Computed values

We ran DFT-r2SCAN on Nb2Co12P7 (P-6) (remark: metallic, and in good metals electrons carry most of the heat) and found that its bulk over shear modulus is 2.17, its longitudinal sound speed is 7.04 km/s, its transverse sound speed is 3.76 km/s, its mean sound speed is 4.20 km/s, its Debye temperature is 559 K and its minimum lattice thermal conductivity is 1.6 W/(m K).

When Au$_6$Cu$_5$Pd (Cmmm, orthorhombic) is calculated with DFT-r2SCAN, the states at Fermi level with spin-orbit coupling is 0.30 per eV per atom.

When AgAu$_2$PdSn$_6$ (P2$_1$/c, monoclinic) is calculated with DFT-r2SCAN, the electrons per atom (filled shells, Sn 5s) is 1.6, the band centre from the Fermi level (filled shells, Sn 5s) is -7.01 eV, the electrons per atom (filled shells, Sn 5p) is 2.5 and the band centre from the Fermi level (filled shells, Sn 5p) is -3.27 eV.

We ran DFT-r2SCAN on CuNiZn$_2$ (Cmmm, orthorhombic) and found that its reflectance (450 nm) is 51 %, its reflectance (550 nm) is 56 %, its reflectance (633 nm) is 62 % and its reflectance (650 nm) is 64 %.

When HoPt (Pnma, orthorhombic) is calculated with DFT-r2SCAN, the energy of formation is -1.43 eV/atom. Experimentally, HoPt (Pnma) has a formation enthalpy of -243.5 kJ/mol (298 K, high temperature calorimetry).

We ran DFT-r2SCAN on RhKRb2H6 (Fm-3m) and found that its energy above hull is 0.0 meV/atom, its cohesive energy is 2.59 eV/atom and its density is 3.39 g/cm³.

When AgCu2O2(SO4)2 (C2/m) is calculated with DFT-r2SCAN, the magnetisation is 0.066 T and the spin polarisation at Fermi level is -99 %.

When Mn2IrS6 (P-1) is calculated with r²SCAN+rVV10, the elastic constant (C45) is -0.1 GPa, the elastic constant (C46) is 0.0 GPa and the elastic constant (C56) is 21.8 GPa.

We ran r²SCAN shifted to the HSE06 gap + spin-orbit coupling on demicheleite-(I) (BiIS) and found that its refractive index at 589 nm (along a) is 3.46, its refractive index at 589 nm (along b) is 4.36 and its refractive index at 589 nm (along c) is 3.99.

We ran r²SCAN+U on BaCs$_4$Np$_3$O$_{12}$ (Im$\bar{3}$m, cubic) and found that its electrons per atom (filled shells, Cs 5p) is 5.9, its band centre from the valence band top (filled shells, Cs 5p) is -6.52 eV, its electrons per atom (filled shells, Ba 5p) is 5.9, its band centre from the valence band top (filled shells, Ba 5p) is -10.97 eV, its electrons per atom (filled shells, Np 6d) is 1.7 and its band centre from the valence band top (filled shells, Np 6d) is -3.06 eV.

We ran DFT-r2SCAN on AuPd$_4$Pt$_4$ (I4/mmm, tetragonal) and found that its mean spins with what they induce (Pd) is 0.31 μB and its mean spins with what they induce (Pt) is 0.40 μB.

We ran DFT-r2SCAN on Sc10As3Se3 (P-62m) and found that its shear modulus is 53.8 GPa, its Young's modulus is 135 GPa, its Poisson ratio is 0.25, its density is 4.90 g/cm³, its hydrostatic bulk modulus is 90.7 GPa and its universal anisotropy index is 0.14.

When BaCdBe2Cl8 (R-3) is calculated with r²SCAN shifted to the HSE06 gap, the refractive index at long wavelengths is 1.79, the electronic permittivity is 3.20, the refractive index at 589 nm is 1.81, the birefringence at long wavelengths is 0.000, the birefringence at 589 nm is 0.000 and the Abbe number is 44.

When Ag2In2SeS3 (C2) is calculated with r²SCAN+rVV10, the bulk modulus is 58 GPa.

We ran DFT-r2SCAN on Cl$_2$Fe$_2$O$_4$Sr$_3$ (I4/mmm, tetragonal) and found that its Neel temperature is 377 K, its mean field temperature is 691 K, its Curie Weiss temperature is -582 K, its magnon bandwidth is 93 meV and its fastest magnon speed is 35 km/s. As measured, it has a Néel temperature of 378 K.

When Br$_4$Rb$_2$Zn (P2$_1$/c, monoclinic) is calculated with r²SCAN+rVV10, the mean electron mass is 0.38 m_e.

When Mn$_2$PdTe$_4$ (Fd$\bar{3}$m, cubic) is calculated with DFT-HSE06, the calculated band gap is 0.00 eV.

We ran r²SCAN+rVV10 on K$_2$SeTe$_2$Tl$_2$ (C2/m, monoclinic) and found that its nearest neighbours (Tl–Se) is 2.75 Å, its nearest neighbours (Tl–Te) is 3.04 Å and its nearest neighbours (K–Se) is 3.26 Å.

When InSr$_6$Zn$_5$ (Cmmm, orthorhombic) is calculated with DFT-r2SCAN, the nearest neighbours (Sr–Zn) is 3.34 Å and the nearest neighbours (Sr–In) is 3.43 Å.

When orthorhombic Gd$_2$O$_5$Ti is calculated with DFT-r2SCAN, the largest spin moment within a sphere is 6.87 μB and the best other order less best altermagnet is -0.7 meV per magnetic atom.

We ran DFT-r2SCAN on CaCuH$_4$Rb (P2$_1$/m, monoclinic) and found that its bulk modulus is 24 GPa.

When Na4AgAt5 (R-3m) is calculated with r²SCAN+rVV10, the mean Bader basin volume (Na) is 10.4 Å³, the mean Bader basin volume (Ag) is 22.6 Å³ and the mean Bader basin volume (At) is 56.1 Å³.

When Ba2BiCmO6 (P21/c) is calculated with r²SCAN shifted to the HSE06 gap, the refractive index at 589 nm (nearly perpendicular to the ab plane) is 2.36, the refractive index at 589 nm (at 19° from b) is 2.38 and the refractive index at 589 nm (at 19° from a) is 2.40.

We ran DFT-r2SCAN on Mg$_2$PdPt$_6$ (P4$_2$/mnm, tetragonal) and found that its interband ε2 (0.5 eV) is 89, its interband ε2 (0.75 eV) is 67, its interband ε2 (1 eV) is 58, its interband ε2 (1.25 eV) is 51, its interband ε2 (1.5 eV) is 44 and its interband ε2 (2 eV) is 31.